Simulation summary

When CdO (Fm-3m) is measured, the band gap is 0.8 eV. At the HSEsol level, wurtzite CdO shows a calculated bandgap of 1.0 eV.

According to LDA, Co6NiPdSi8 (space group R3) has a calculated bandgap of 0.0 eV.